DFT results

Q: What does PBEsol give for Li4RaSb2 [R-3m, rhombohedral] (-1% (0001) biaxial strain)?
A: The calculated E_g^dir is 0.861 eV.

Task: estimate the PBEsol result for SrRu2O6 [P-31m, trigonal] ([1-100]–[0001] shear strain: +2.25%) (remark: without LO-TO splitting).
Answer: highest Γ-point phonon frequency 653 1/cm
In experiments on unstrained SrRu2O6 (layered hexagonal, Ru honeycomb, P-31m), the highest zone-centre phonon is 632.5 cm⁻¹ (powder, 300 K, polarized Raman).

Task: estimate the HISS result for Mg3VO4 [Cmmm, orthorhombic] (remark: not the ground state).
Answer: mean atomic volume 9.5 Å³ per atom

Q: What does HSE06 give for AgCuIn2Te4 [I-4, tetragonal] (at 2 GPa)?
A: The lattice parameter a is 6.285 Å, the c-axis lattice parameter is 12.56 Å, the crystal density is 6.099 g/cm^3, the average nearest-neighbor distance is 2.651 Å, the shortest Te–X distance (X in the first shell) is 2.578 Å and the longest Te bond length in the first coordination shell is 2.789 Å.

Task: estimate the mTASK result for Cs2Li3I5 [C2/m, monoclinic].
Answer: calculated energy band gap 7.00 eV

Q: What does PBEsol give for Nb2TiSiC4 [P3m1, trigonal] ([1-100]–[0001] shear strain: +3%)?
A: The lowest ω_opt(Γ) (< 0 if imaginary) is 82.88 1/cm.

Q: What does PBEsol give for Ti2Ag4Ni2B [I4/mmm, tetragonal]?
A: The mean atomic volume is 14.4 Å³ per atom.

Task: estimate the r2SCAN result for Heusler MnCo2Si (+1.5% (110) biaxial strain).
Answer: crystal density 7.511 g/cm^3, average nearest-neighbor distance 2.412 Å, shortest Co–X distance (X in the first shell) 2.410 Å, longest Co bond length in the first coordination shell 2.459 Å and out-of-plane strain ε_⊥ for the (110) orientation -0.973 %

Task: estimate the PET-MAD-S 1.6+D3(BJ) (machine-learned potential) result for N [P-1] (at 2 GPa) (remark: doubtful: it relaxed to a cell whose proportions differ from the given one's by over 8%).
Answer: lowest ω_opt(Γ) (< 0 if imaginary) 92.36 1/cm

Task: estimate the revTPSS result for lead diselenide [I4/mcm, tetragonal] (+1.5% (001) biaxial strain).
Answer: calculated energy band gap 0.00 eV

Q: What does PET-OMAD-S+D3(BJ) (machine-learned potential) give for AsPO2F6 [P-1, triclinic] (at 8 GPa)?
A: The mean atomic volume is 10.5 Å³ per atom.

Task: estimate the WC result for Au3Li [Fmmm, orthorhombic].
Answer: DOS near E_F (about ±0.4 eV) 0.237 states/eV per atom

Task: estimate the PBEsol result for CoNiAl2 [P4/mmm, tetragonal].
Answer: mean atomic volume 11.5 Å³ per atom

Q: What does r2SCAN give for TiSnO4 [I41md] (remark: without LO-TO splitting)?
A: The highest Γ-point phonon frequency is 780 1/cm.

Q: What does MS-B86bl give for In3Ga2N4As [R3m] (+2.25% uniaxial strain along [0001])?
A: The DOS near E_F (about ±0.2 eV) is 0.037 states/eV per atom.

Task: estimate the HSE06 result for Sn3SbO4F3 [R3, rhombohedral].
Answer: average electron effective mass 1.46 m_0

Task: estimate the PET-MAD-S 1.6 (machine-learned potential) result for CaTlAlS4 [Cmcm, orthorhombic].
Answer: K_0 54 GPa

Task: estimate the PET-OMat-S (machine-learned potential) result for diamond (carbon).
Answer: mean atomic volume 5.7 Å³ per atom
Measurements on it find a volume of 5.67 Å³/atom (293 K, diffraction).

Q: What does r2SCAN give for GaB2P2Sb [P3m1] (at 20 GPa)?
A: The lattice parameter a is 3.425 Å, the c-axis lattice parameter is 8.560 Å, the crystal density is 5.252 g/cm^3, the average nearest-neighbor distance is 2.025 Å, the shortest Ga–X distance (X in the first shell) is 2.184 Å and the longest Ga bond length in the first coordination shell is 2.233 Å.

Q: What does r2SCAN give for Sn3GeO8 [P-4m2, tetragonal] (-2% (110) biaxial strain)?
A: The lattice parameter a is 3.938 Å, the c-axis lattice parameter is 9.747 Å, the crystal density is 6.120 g/cm^3, the average nearest-neighbor distance is 1.973 Å, the shortest Sn–X distance (X in the first shell) is 2.027 Å and the longest Sn bond length in the first coordination shell is 2.078 Å.

Q: What does HSE06 give for Sr2Cu2MgO2Se2 [I4/mmm] (remark: without LO-TO splitting)?
A: The highest Γ-point phonon frequency is 541 1/cm.

Q: What does r2SCAN give for CsK2Br3 [Immm]?
A: The calculated E_g^dir is 4.897 eV.

Task: estimate the PBEsol result for IrGe2 [Fm-3m, cubic] (cell parameters taken from IrSn2) (remark: doubtful).
Answer: total EPC strength λ 2.655 and electronic MFP λ_e (T = 300 K) 1.278 nm

Q: What does TM give for CaAlGaPo4 [I222, orthorhombic]?
A: The mean atomic volume is 32.4 Å³ per atom.